Simulation summary

Formula; Space group; System; Theory; Result; experiment
KCuO; I4/mmm; (001) plane strained biaxially by +3%; SevenNet-l3i5 (machine-learned potential); "strain energy Es 7.594 meV/atom; mean in-plane stress σ∥ (positive = tensile) 1.842 GPa"; -
Al₃PAs₂; P3m1; -; PBEsol; ΔEf -0.47 eV per atom; -
As₂SSe₂; R3̄m; (0001) plane strained biaxially by -0.75%; rev-vdW-DF2; (0001) out-of-plane strain 0.786 %; -
NiAs-type NbS; P63/mmc; -; HISS; cell volume per atom 15.2 Å³ per atom; volume = 15.42 Å³/atom (diffraction)
MgGa₂Te₄; R3̄m; -; HSE06+D3(BJ); cell volume per atom 29.1 Å³ per atom; -
magnetite (Fe₃O₄); -; uniaxial [001] strain of -3%; SevenNet-0 (machine-learned potential); frequency of the lowest Γ-point optical mode (negative values denote imaginary frequencies) -425.3 cm^-1; -
Ti₃WZn₂; P4/mmm; -; r²SCAN; density of electronic states g(E) within roughly 0.4 eV on either side of the Fermi level 0.825 states/eV per atom; -
LiNbO3-type NiPbO₃; -; -; PBEsol+DMFT; "largest persistent d-electron local moment in the paramagnet 0.774 Bohr magnetons; maximum instantaneous local moment of a d shell 1.469 Bohr magnetons; QP mass enhancement 2.242"; -
LaHI2; R3m; -; r2SCAN+D3(BJ); ΔEf -1.71 eV per atom; -
FeNi3Al4; P4/mmm; -; HSE06; calculated band-gap energy 0.00 eV; -
MoO₃-II; -; (001) plane strained biaxially by +3%; HSE06; calculated lowest direct bandgap 4.493 eV; MoO3 (orthorhombic alpha-MoO3, Pnma): smallest direct gap = 3.2 eV (nanostructure, diffuse reflectance spectroscopy)
KH₂I; Pmmn; -; r²SCAN; "frequency of the lowest Γ-point optical mode (negative values denote imaginary frequencies) -82.57 cm^-1; mean clamped-ion dielectric constant 2.200; directionally averaged long-wavelength refractive index 1.483"; -
Zn₄STe₃; Amm2; -; r²SCAN; "frequency of the lowest Γ-point optical mode (negative values denote imaginary frequencies) 45.68 cm^-1; mean phonon thermal conductivity κph at a temperature of 300 K 8.678 W/mK; directionally averaged lattice thermal conductivity at 300 K without isotope scattering 8.969 W/mK"; -
CoPd₅; P6̄2m; (101̄0) plane strained biaxially by +2.25%; PBEsol; "c lattice constant 4.528 Å; density ρ 11.33 g/cc; avg. NN distance rNN 2.641 Å; distance from cobalt to the closest atom in its first coordination shell 2.643 Å; longest Co–X distance (X = first-shell neighbor) 2.759 Å; (101̄0) out-of-plane strain -1.917 %"; -
ScSn; Cmcm; -; HISS; "density of electronic states g(E) within roughly 0.2 eV on either side of the Fermi level 0.417 states/eV per atom; mean carrier speed at the Fermi energy 5.823 10⁵ m/s"; -
BaPdZn₂; R3̄m; (0001) plane strained biaxially by +2.4%; r²SCAN; cell volume per atom 24.9 Å³ per atom; -